Simulation summary

r2SCAN+rVV10 gives trigonal Na6Ba2CdO6 (P-31m, no. 162) an E_f of -1.71 eV per atom.
PBEsol predicts that monoclinic NaBiTe2O8 (C2, no. 5) has a minimum principal converse piezoelectric coefficient d with the field along the polar axis of -1.4 pC/N, a maximum thickness-shear electromechanical coupling coefficient k² of 7.6 %, a maximum e31,f of 0.98 C m⁻² and a maximum energy harvesting figure of merit e31,f²/ε of 7.7 GPa.
r2SCAN+rVV10 gives rhombohedral K4TeS2 (R-3m, no. 166) a mass density of 2.50 g/cc, a decomposition energy ΔE_d (compound minus competing phases) of 23 meV per atom and a crystal binding energy relative to isolated atoms of 2.90 eV per atom.
HSE06 predicts that antiperovskite Sr3SbN (Pm-3m) has a calculated band gap of 0.95 eV. Measurements on it find a band gap of 1.15 eV (powder, diffuse reflectance).
r2SCAN+rVV10 predicts that orthorhombic Y7C3OI6 (Pmma, no. 51) has an atomic volume of 27.5 Å3/atom.
r2SCAN, for the best-conducting or the mean polarisation gives tetragonal CaIn2Pb (P4/mmm, no. 123) a lowest plasmon excitation energy (polarization-averaged or polarized along the best-conducting direction) of 11.80 eV.
r2SCAN gives hexagonal ReB2 (P63/mmc) an E_f of -0.46 eV per atom.
r2SCAN gives hexagonal NaSnP (P6_3mc, no. 186) a mass density of 3.74 g/cc, a decomposition energy ΔE_d (compound minus competing phases) of -45 meV per atom and a crystal binding energy relative to isolated atoms of 2.97 eV per atom.
r2SCAN gives hexagonal CsAcHg4 (P6/mmm, no. 191) an atomic volume of 34.8 Å3/atom.
HSE06 predicts that monoclinic GaSn2Br5 (P2_1/c, no. 14) has a calculated band gap of 2.55 eV.
r2SCAN, fully quasi-harmonic gives matlockite-type strontium fluorochloride a direction-averaged CLTE at room temperature (full QHA with r2SCAN) of 24.5 ppm/K.
r2SCAN+rVV10 gives monoclinic Bi2InS4I (C2/m, no. 12) a static k value of 33.8.
Boltzmann equation in PET-MAD, on a structure that the potential relaxed and DFT didn't gives CuInSn2P4 (I-4) (temperature: 300) a direction-averaged lattice thermal conductivity at room temperature from the phonon BTE with a machine-learning interatomic potential of 29.05 W/(m·K), a largest principal value of the lattice thermal conductivity tensor at room temperature (machine learning interatomic potential, phonon BTE) of 29.29 W/(m·K), a smallest principal value of the MLIP-based BTE lattice thermal conductivity tensor at room temperature of 28.93 W/(m·K), a ratio of maximum to minimum directional lattice thermal conductivity at room temperature from the Boltzmann transport equation with a machine learning interatomic potential of 1.01, a MLIP-BTE average κ_lat at room temperature with no isotope scattering of 30.91 W/(m·K) and a mean relative phonon linewidth at room temperature (BTE, machine-learning potential) of 0.6 %.
r2SCAN+rVV10 predicts that trigonal LaYBr2 (P-3m1, no. 164) has a mass density of 6.13 g/cc, a decomposition energy ΔE_d (compound minus competing phases) of 137 meV per atom, a crystal binding energy relative to isolated atoms of 4.30 eV per atom and a density of states at the Fermi level of 0.33 per eV per atom.
DD-r2SCANH with spin-orbit coupling gives monoclinic Cs2HI3Cl2 (C2/m, no. 12) an excess of the smallest direct bandgap over the fundamental bandgap at the DD-r2SCANH level of 0.11 eV.
r2SCAN+D4 gives trigonal AlSiTe3 (P-31m, no. 162) a total magnetic moment per atom of 0.00 Bohr magnetons per atom.
r2SCAN predicts that hexagonal BaSn3 (P6_3/mmc, no. 194) has an E_f of -0.49 eV per atom. When BaSn3 (P63/mmc) is measured, the formation enthalpy is -189 kJ/mol, or -0.49 eV/atom (from Ba and grey Sn).
perturbation theory (r2SCAN) predicts that Pb3Zr2TiO9 (P3m1) has an ε_inf specified in the AMSET settings of 5.9.
r2SCAN predicts that orthorhombic Rb3MoN3 (Cmcm, no. 63) has a largest site-resolved magnetic moment of 0.33 μB and a magnetization of 0.13 T.
HSE06 gives rhombohedral K2RhInH6 (R3m, no. 160) an atomic volume of 15.6 Å3/atom.
r2SCAN+rVV10 predicts that cubic MgPdSe (F-43m, no. 216) has an E_f of -0.71 eV per atom.
r2SCAN+rVV10 gives orthorhombic KNaSeS2 (Cmc2_1, no. 36) a mass density of 2.79 g/cc and a crystal binding energy relative to isolated atoms of 3.06 eV per atom.
r2SCAN predicts that monoclinic K2Be(CO3)2 (C2, no. 5) (remark: without LO-TO splitting) has a highest phonon wavenumber at q = 0 (without LO–TO splitting) of 1587 cm^-1.
r2SCAN+rVV10 gives tetragonal LiLaBi2 (P4/nmm, no. 129) an atomic volume of 28.2 Å3/atom.